Computed values

Compound & Symmetry & System & Functional & Remark & Result & expt. \\
\hline
BaSr$_3$F$_4$Cl$_4$ & I4mm & - & r2SCAN+rVV10 & doubtful: it includes the strain energy of another functional's geometry & mixing energy relative to BaFCl and SrFCl in the P4/nmm structure 11.98 meV/atom & - \\
SiGe & Imm2 & (110) facet, H-terminated 3.4 Å slab & r2SCAN & - & electron affinity χ 3.0 eV & - \\
Cu$_3$In$_2$AlO$_6$ & C2/m & (100) facet, 14.3 Å thick film & PBE & - & average nearest-neighbor distance 1.892 Å; slab thickness between the outermost nuclei 13.64 Å; shortest interatomic distance 1.807 Å & - \\
β-molybdenum ditelluride & - & 2D slab, thickness 1 layer & r2SCAN+D3(BJ) & - & electron work function 4.7 eV & MoTe2 (1T' (monoclinic), P21/m): work function = 4.5 eV (film, UPS) \\